Na2AgCl3 [I4/mmm]; r²SCAN+rVV10; volume per atom: 21.2 A^3/atom
tetragonal Fe7NiN2 [P4mm]; r2SCAN; volume per atom: 10.7 A^3/atom
tetragonal CsPb2BrF4 [P4/mmm]; r²SCAN+rVV10; volume per atom: 22.0 A^3/atom
hexagonal HfIrGe [P-62m]; PBEsol; volume per atom: 16.1 A^3/atom
orthorhombic Ba2MgAs2 [Cmc21]; PBE; volume per atom: 33.0 A^3/atom
LiAlS2 [I-42d]; r²SCAN+rVV10; volume per atom: 19.6 A^3/atom
rhombohedral NaLi2Pt2Zn3 [R3m]; r2SCAN; volume per atom: 14.6 A^3/atom
TaV4P5 [P-6m2]; r2SCAN; volume per atom: 13.8 A^3/atom
γ-MoC; r2SCAN; volume per atom: 10.4 A^3/atom
orthorhombic SrFeH8 [Ccce]; r2SCAN; volume per atom: 8.1 A^3/atom
trigonal NaPbIrF6 [P312]; r2SCAN; volume per atom: 15.6 A^3/atom
Th2S3-type Ti2O3 [Pnma]; r2SCAN; volume per atom: 9.0 A^3/atom; vs experiment: Ti2O3 (R-3c): volume = 10.44 Å³/atom (diffraction)
monoclinic FeHfO3 [Cc]; r²SCAN+U; volume per atom: 11.8 A^3/atom
rhombohedral Li3Fe4S7 [R3]; r2SCAN; volume per atom: 19.6 A^3/atom
orthorhombic BaNpO3 [Pnma]; r2SCAN; volume per atom: 17.1 A^3/atom
rhombohedral Rb2Pt3O4 [R-3m]; HSE06; volume per atom: 19.7 A^3/atom
alpha-MoO3 [Pnma]; r2SCAN; volume per atom: 13.0 A^3/atom; vs experiment: volume = 12.69 Å³/atom (diffraction)
orthorhombic DyRuB2 [Pnma]; PBE; volume per atom: 12.5 A^3/atom
orthorhombic CaIr5B4 [Fmm2]; PBE; volume per atom: 15.1 A^3/atom
rhombohedral Na2TiCl6 [R-3]; r²SCAN+rVV10; volume per atom: 23.7 A^3/atom
Cs2TlIO6 [Fm-3m]; r²SCAN+rVV10; volume per atom: 15.5 A^3/atom
rhombohedral CoAl3O6 [R3]; r2SCAN; volume per atom: 8.5 A^3/atom
monoclinic Y2(CN2)3 [C2/m]; PBE; volume per atom: 16.7 A^3/atom
hexagonal Tl3Hf2Br9 [P63/m]; rev-vdW-DF2; volume per atom: 31.4 A^3/atom
trigonal Lu6Co6Ni16Al [P3m1]; r2SCAN; volume per atom: 13.9 A^3/atom
cubic RbHgNiF6 [F-43m]; r²SCAN+U; volume per atom: 15.8 A^3/atom
monoclinic LaB3O6 [Cc]; r2SCAN; volume per atom: 8.7 A^3/atom; vs experiment: LaB3O6 (C2/c): volume = 10.60 Å³/atom (diffraction)
Os6Be4Si5 [Fmmm]; r2SCAN; volume per atom: 11.8 A^3/atom
rhombohedral Ce5Ir13 [R-3m]; PBE; volume per atom: 18.2 A^3/atom
rhombohedral NaFeO3 [R-3]; PBE; volume per atom: 11.3 A^3/atom
trigonal PbO2 [P-3m1]; r²SCAN+rVV10; volume per atom: 14.3 A^3/atom; vs experiment: PbO2 (P42/mnm): volume = 13.87 Å³/atom (diffraction)
monoclinic Be2B2PN5 [C2]; r2SCAN; volume per atom: 7.0 A^3/atom